{"formula": "monoclinic SrPb5S6", "sg": "C2/m", "xc": "r2SCAN+rVV10", "6s-projected electron count per Pb site in the occupied bands": 1.9, "centroid of the occupied Pb 6s PDOS (E_VBM = 0) [eV]": -7.09, "6p-projected electron count per Pb site in the occupied bands": 1.5, "3p-projected electron count per S site in the occupied bands": 4.8, "centroid of the occupied S 3p PDOS (E_VBM = 0) [eV]": -2.34}
{"formula": "α-PuSi2", "xc": "DFT (r2SCAN)", "perceptual lightness L*": 79, "CIE a*": -1, "CIELAB yellow-blue coordinate b*": 2, "CIELAB chroma": 2}
{"formula": "elpasolite Rb2NaInF6", "xc": "DFT (r2SCAN)", "energy separation between the two highest valence bands [eV]": 0.00}
{"formula": "orthorhombic SiO2", "sg": "Ima2", "measured": "SiO2 (alpha quartz, P3121): formation enthalpy -910.94 kJ/mol", "xc": "DFT (r2SCAN)", "E_f [eV per atom]": -3.00}
{"formula": "cubic La12Co6Sn", "sg": "Im-3", "xc": "DFT (r2SCAN)", "absolute value of the nuclear quadrupole coupling constant of cobalt [MHz]": 38.8, "frequency of the uppermost Co NQR line [MHz]": 8.31, "electric field gradient Vzz at Sn [×10²¹ V/m²]": 0.04, "quadrupole asymmetry parameter for tin": 0.85}
{"formula": "SrCoPdAs2", "sg": "I-4m2", "xc": "DFT (r2SCAN)", "modulus of rigidity [GPa]": 33.4, "Young's modulus (Y) [GPa]": 86.0, "Poisson ratio": 0.29, "D_calc [g/cm³]": 6.81, "bulk modulus [GPa]": 64.2, "A^U": 1.1}
{"formula": "CaReF6", "sg": "R-3", "xc": "r2SCAN shifted to the HSE06 gap", "n⊥c (λ = 589 nm)": 1.48, "nc(589 nm)": 1.49}
{"formula": "monoclinic fergusonite-type HoNbO4", "measured": "bulk modulus 185 GPa (fergusonite, monoclinic, 300 K, high-pressure powder XRD)", "xc": "DFT (r2SCAN)", "remark": "4f levels left out", "pressure derivative of the band gap [meV/GPa]": -4.2, "calculated V(dE_g/dV) [eV]": 0.66, "bulk modulus [GPa]": 156}